DFT results

Formula	Symmetry	System	Functional	Remark	Result	measured
Y2NO	R-3m	Cl substituting for N, 1 in 7	MS-PBEl	-	density of electronic states g(E) within roughly 0.4 eV on either side of the Fermi level 0.256 states/eV per atom	-
Co4YMg	F-43m	-	r²SCAN-L	-	density of electronic states g(E) within roughly 0.4 eV on either side of the Fermi level 0.998 states/eV per atom; spin polarisation of the electronic states near the Fermi level -63.86 %; largest single-site spin moment (m_max) 1.395 μ_B	ordered moment = 1 μB (for Co, spontaneous magnetization per Co atom)
Cu4Ag4PO5	C2	widely separated impurity pair	LDA	-	density of electronic states g(E) within roughly 0.4 eV on either side of the Fermi level 0.293 states/eV per atom	-
GaAgSc2	P4/mmm	Zn-on-Ga substitution (Zn_Ga), sublattice concentration 1/8	HISS	-	density of electronic states g(E) within roughly 0.4 eV on either side of the Fermi level 0.453 states/eV per atom	-
Al5CuTi4	P3m1	Zn-on-Al substitution (Zn_Al) (site 4 of 5), sublattice concentration 1/20	BEEF-vdW	-	density of electronic states g(E) within roughly 0.4 eV on either side of the Fermi level 0.809 states/eV per atom	-
Sn2LaMg	I-42m	Sr-on-La substitution (Sr_La) (12-fold site), sublattice concentration 1/8	r2SCAN	-	density of electronic states g(E) within roughly 0.4 eV on either side of the Fermi level 0.318 states/eV per atom	-
Pt6VTi	P4/mmm	-	r2SCAN	-	density of electronic states g(E) within roughly 0.4 eV on either side of the Fermi level 0.647 states/eV per atom; spin polarisation of the electronic states near the Fermi level 45.11 %; largest single-site spin moment (m_max) 1.769 μ_B	-
zeta′-SnAu5	-	Bi-on-Sn substitution (Bi_Sn), sublattice concentration 1/4	PBEsol	-	density of electronic states g(E) within roughly 0.4 eV on either side of the Fermi level 0.296 states/eV per atom	-
In2GeSTe2	P3m1	-	HSE06	-	density of electronic states g(E) within roughly 0.4 eV on either side of the Fermi level 0.223 states/eV per atom	-
CuNi2Ru	P-6m2	neutral vacancy on the Ni sublattice (V_Ni), 36-atom supercell	PBEsol	-	density of electronic states g(E) within roughly 0.4 eV on either side of the Fermi level 1.206 states/eV per atom	-
Ge5Si2C	Pm	-	r²SCAN+rVV10+SOC	-	density of electronic states g(E) within roughly 0.4 eV on either side of the Fermi level 0.092 states/eV per atom	-
Zn4CuCa2Si3	C222	-	BEEF-vdW	-	density of electronic states g(E) within roughly 0.4 eV on either side of the Fermi level 0.284 states/eV per atom	-
Ca2Pd4Ga3Sb	P-4m2	neutral Ga vacancy (4-fold site), 30-atom cell	HSE06	-	density of electronic states g(E) within roughly 0.4 eV on either side of the Fermi level 0.374 states/eV per atom	-
AlWC2	P3m1	-	LDA	-	density of electronic states g(E) within roughly 0.4 eV on either side of the Fermi level 0.391 states/eV per atom	-
La2Pd2Cu	C2/m	Mn substituting for Cu, 1 in 6	HSE06	-	density of electronic states g(E) within roughly 0.4 eV on either side of the Fermi level 0.583 states/eV per atom; spin polarisation of the electronic states near the Fermi level -0.26 %; net spin magnetisation per cell 4.611 μ_B; largest single-site spin moment (m_max) 4.526 μ_B	-
Cu2CaSb2O4Se2	I4/mmm	-	r²SCAN+D3(BJ)	-	density of electronic states g(E) within roughly 0.4 eV on either side of the Fermi level 0.343 states/eV per atom	-
Ni3PtCo3	P6_3/m	-	HSE06	-	density of electronic states g(E) within roughly 0.4 eV on either side of the Fermi level 0.373 states/eV per atom; spin polarisation of the electronic states near the Fermi level -39.27 %; largest single-site spin moment (m_max) 2.235 μ_B	-
FeRuZrSc	F-43m	-	SOGGA	doubtful	density of electronic states g(E) within roughly 0.4 eV on either side of the Fermi level 0.985 states/eV per atom	-
Sn2AsTe	R3m	Al substituting for As, 1 in 7	r2SCAN	-	density of electronic states g(E) within roughly 0.4 eV on either side of the Fermi level 0.398 states/eV per atom	-
NpOS	P4/nmm	P-on-S substitution (P_S), sublattice concentration 1/8	PBEsol	doubtful	density of electronic states g(E) within roughly 0.4 eV on either side of the Fermi level 1.719 states/eV per atom; spin polarisation of the electronic states near the Fermi level 97.97 %	-
Sr7In3O2	P2/m	-	LDA	-	density of electronic states g(E) within roughly 0.4 eV on either side of the Fermi level 0.498 states/eV per atom	-
TaNb2WSe8	Imm2	neutral W-on-Nb antisite, 24-atom cell	r²SCAN+D3(BJ)	doubtful: the cell's symmetry or starting geometry may have kept it from a lower structure	density of electronic states g(E) within roughly 0.4 eV on either side of the Fermi level 0.489 states/eV per atom	-
RhNi3Se8	P-3m1	neutral Se vacancy (next to 2 Ni and 1 Rh), 36-atom cell	r²SCAN+D3(BJ)	-	density of electronic states g(E) within roughly 0.4 eV on either side of the Fermi level 0.375 states/eV per atom	-
B20 nickel monosilicide	-	-	WC	-	density of electronic states g(E) within roughly 0.4 eV on either side of the Fermi level 0.350 states/eV per atom	-